CuAu-ordered GaAlN2 (P-4m2), at 8 GPa by PET-OMAD-S (machine-learned potential) -> mean atomic volume 11 Å³ per atom
RbYSTe (R3m) by LAK -> mean atomic volume 33 Å³ per atom
HfSSe (P3m1), under an applied pressure of 6 GPa by r2SCAN+D3(BJ) -> mean atomic volume 21 Å³ per atom
GaAuAgMgCa (C222_1) by PET-OMAD-S (machine-learned potential) -> mean atomic volume 21 Å³ per atom
SnTiBa2S6 (Fm-3m) by MACE-MPA-0 (machine-learned potential) -> mean atomic volume 24 Å³ per atom
Al2IrCu3Ta2 (P4mm) by MACE-MPA-0 (machine-learned potential) -> mean atomic volume 14 Å³ per atom
beta-cristobalite silicon dioxide (I-42d), +3% (110) biaxial strain by MACE-MPA-0 (machine-learned potential) -> mean atomic volume 17 Å³ per atom [experiment: unstrained SiO2 (P3121): volume = 12.58 Å³/atom (diffraction)]
Ba2AuIn3 (Cm), at 4 GPa by DFT (LDA) -> mean atomic volume 26 Å³ per atom